Computed values

- orthorhombic MnNaK₂As₂ [Ibam]: PBE volume 28 Å³/atom
- Cd2SSe [I212121], -2% biaxial strain in the (001) plane: PBEsol volume 26 Å³/atom
- Zr5C2N3 [R-3m], -2.25% biaxial strain in the (0001) plane: PET-MAD-S 1.6 (machine-learned potential) volume 12 Å³/atom
- rhombohedral WZr₂SiO₈ [R3m], ε_[0001] = +1.5%, uniaxial: MACE-MPA-0 (machine-learned potential) volume 26 Å³/atom
- orthorhombic ordered Sn₀.₃₁₂₅Ge₀.₆₈₇₅ [Pmm2], (010) plane strained biaxially by +0.75%: PBEsol volume 27 Å³/atom
- tetragonal BiAsO₄ (bismuth arsenate) [I-4], under 0.5 GPa: SevenNet-0 (machine-learned potential) volume 24 Å³/atom [measured: BiAsO4 (P21/c) at ambient pressure: volume = 13.35 Å³/atom (diffraction)]
- tetragonal MnEr₂B₂ [P4₂/mnm]: PBE volume 16 Å³/atom
- fcc copper: optB88-vdW volume 12 Å³/atom [measured: volume = 11.81 Å³/atom (diffraction)]
- monoclinic Al₃Ga₃N₅P [Cm], (001) plane strained biaxially by +1.5%: MACE-MPA-0 (machine-learned potential) volume 13 Å³/atom
- PtS [P42/mmc], +0.5% biaxial strain in the (100) plane: PET-OMAD-S (machine-learned potential) volume 18 Å³/atom [measured: unstrained PtS (P42/mmc): volume = 18.36 Å³/atom (diffraction)]
- orthorhombic TaPb₂ScO₆ [Amm2]: PBEsol volume 14 Å³/atom
- tetragonal SiS2 [I-42d]: PBE+D3(BJ) volume 21 Å³/atom [measured: volume = 21.34 Å³/atom (diffraction)]
- L10 NiPt [P4/mmm], under 4 GPa: AM05 volume 13 Å³/atom
- tetragonal MnCuRbS₂ [I-4m2], (100) plane strained biaxially by -0.5%: SevenNet-l3i5 (machine-learned potential) volume 22 Å³/atom
- hexagonal CoSe (cobalt(II) selenide) [P6₃/mmc]: optB88-vdW volume 15 Å³/atom [measured: volume = 15.12 Å³/atom (diffraction)]
- andalusite (Al₂SiO₅), ε_[001] = +1.5%, uniaxial: rigid-ion Morse (force field) volume 11 Å³/atom [measured: unstrained Al2SiO5 (Pnnm): volume = 10.69 Å³/atom (diffraction)]
- rhombohedral AlZr₂Ti [R-3m]: EAM (force field) volume 20 Å³/atom
- tetragonal Ti₂ZrPb₃O₉ [P4mm], ε_[110] = +1%, uniaxial: PBE volume 14 Å³/atom
- rhombohedral Cu₂Mn₃O₅ [R-3m]: PBE volume 10 Å³/atom
- cubic Na₃OCl [Pm-3m], (111) plane strained biaxially by -1%: LDA volume 17 Å³/atom [measured: unstrained Na3OCl (Pm-3m): volume = 18.18 Å³/atom (diffraction)]
- trigonal PbSi₂Ge₃ [P3m1], (0001) plane strained biaxially by +1.5%: PBE volume 26 Å³/atom
- hexagonal TlIr₂Li [P6₃/mmc]: SevenNet-l3i5 (machine-learned potential) volume 17 Å³/atom
- rhombohedral ordered K₀.₅Li₀.₅TaO₃ [R3]: MACE-MPA-0 (machine-learned potential) volume 13 Å³/atom
- Zr3Ga2 [P4/mbm], -1.5% biaxial strain in the (001) plane: PBEsol volume 19 Å³/atom [measured: unstrained Zr3Ga2 (P4/mbm): volume = 19.94 Å³/atom (diffraction)]
- monoclinic SnMgO₂ [P2₁/m]: rev-vdW-DF2 volume 16 Å³/atom
- MnPtNi2 [Cmmm]: PET-OMat-S (machine-learned potential) (remark: not the ground state) volume 13 Å³/atom
- trigonal ordered PtSe₁.₅Te₀.₅ [P-3m1], (0001) plane strained biaxially by -2%: r2SCAN+D3(BJ) volume 22 Å³/atom
- Mg5Zn3O8 [R3m], -1.5% biaxial strain in the (0001) plane: PET-OMAD-S+D3(BJ) (machine-learned potential) volume 9 Å³/atom
- alpha-VSr₂O₄ [I4/mmm], (110) plane strained biaxially by +0.75%: PET-OMat-S (machine-learned potential) volume 14 Å³/atom [measured: unstrained VSr2O4 (I4/mmm): volume = 13.22 Å³/atom (diffraction)]
- trigonal TaSiGe₂ [P3m1]: PET-OMat-S (machine-learned potential) volume 23 Å³/atom
- orthorhombic HgCd₂Te₃ [Imm2]: PBE volume 36 Å³/atom
- monoclinic WSnO₅ [Pm], ε_[001] = +1.2%, uniaxial: PET-OMat-S (machine-learned potential) volume 14 Å³/atom